{"compound": "delafossite ScCuO2", "space_group": "R-3m", "method": "r²SCAN", "volume [Å³/atom]": 12.8, "expt.": "volume 12.75 Å³/atom (diffraction)"}